r2SCAN+rVV10 gives NaMnAs (P4/nmm) a volume per atom of 20 Å³/atom. In the lab, it shows a volume of 20.87 Å³/atom (diffraction).
DFT-r2SCAN gives La₂ScN₃ (Pnma) a volume per atom of 16 Å³/atom.
r2SCAN+U predicts that FePdF4 (P-3) has a volume per atom of 14 Å³/atom.
r2SCAN+U gives La₂Cu(SeO₃)₄ (P2₁/c) a volume per atom of 16 Å³/atom.
r2SCAN+U gives In₃WO₆ (P-1) a volume per atom of 13 Å³/atom.
r2SCAN+rVV10 gives BeGa2SiP4 (I-4) a volume per atom of 18 Å³/atom.
r2SCAN+U gives ScTi₂O₅ (Cc) a volume per atom of 11 Å³/atom.
r2SCAN+rVV10 gives ScSbN (P3m1) a volume per atom of 17 Å³/atom.
r2SCAN+rVV10 predicts that HgThMoSe₆ (P2₁) has a volume per atom of 25 Å³/atom.
DFT-r2SCAN gives Zn₂Ga₂O₅ (C2/m) a volume per atom of 10 Å³/atom.
r2SCAN+U+rVV10 gives Na₂VI₄ (I4₁/amd) a volume per atom of 34 Å³/atom.
r2SCAN+rVV10 predicts that ZrV2S5 (P21/m) has a volume per atom of 19 Å³/atom.
DFT-r2SCAN gives YHf₃N₃ (P2₁/m) a volume per atom of 14 Å³/atom.
DFT-r2SCAN gives Ta3N4 (I-4m2) a volume per atom of 10 Å³/atom.
DFT-r2SCAN predicts that TaRh3Ge3 (P1) has a volume per atom of 16 Å³/atom.
r2SCAN+rVV10 predicts that Na₂BaSnTe₄ (I-42m) has a volume per atom of 36 Å³/atom.